Simulation summary

Compound & Symmetry & System & Functional & Result & expt. \\
\hline
tetragonal FePd$_3$ & I4/mmm & - & MACE-MPA-0 (machine-learned potential) & elastic constant C44 101.6 GPa; Poisson's ratio (Hill average) 0.329; longitudinal speed of sound in a polycrystal 4.941 km/s; transverse speed of sound in a polycrystal 2.496 km/s; elastic Debye temperature 339.7 K & - \\
monoclinic C$_8$H$_7$Cl$_4$N$_2$O$_2$ & P2$_1$/m & pressure: 1.5 GPa & LDA & volume 10 Å³ per atom & C8H7Cl4N2O2 (P21/m) at ambient pressure: volume = 11.99 Å³/atom (100 K, diffraction) \\
tetragonal Ti$_2$Fe$_3$Al & P4/mmm & - & EAM (force field) & volume 14 Å³ per atom & - \\
tetragonal ordered Sr$_{0.5}$Ca$_{0.5}$Pt$_2$Sb$_2$ & P4mm & biaxial ε$_∥$ = +4.5%, (001) plane & PBEsol & volume 23 Å³ per atom & - \\
Pt2ZrS3Te3 & P3m1 & - & r²SCAN+rVV10 & density of states within about 0.2 eV of the Fermi level 0.334 states/eV per atom & - \\
tetragonal Ag$_2$CuSiSe$_4$ & I$\bar{4}$2m & - & r²SCAN & volume 23 Å³ per atom & - \\
trigonal Cd$_5$HgS$_3$Se$_3$ & P3m1 & - & SevenNet-l3i5 (machine-learned potential) & bulk modulus 49 GPa & - \\
orthorhombic Sc$_4$CSeS$_2$ & Cccm & - & PBEsol & calculated band gap 0.0 eV & - \\